Within DFT-HSE06, Ba₂GaSe₄ (barium gallium selenide) [P2₁/c, #14] is found to have a theoretical least direct gap of 2.04 eV. Experiment gives it a band gap of 1.63 eV (UV/vis/NIR diffuse reflectance).
Within an optimally tuned hybrid with spin-orbit coupling, ThO2 [Fm-3m] (on the r2SCAN structure) is found to have a theoretical band gap of 6.7 eV. Experimentally, ThO2 (Fm-3m) has a band gap of 5.4 eV (fluorite (cubic), single crystal, spectroscopic ellipsometry).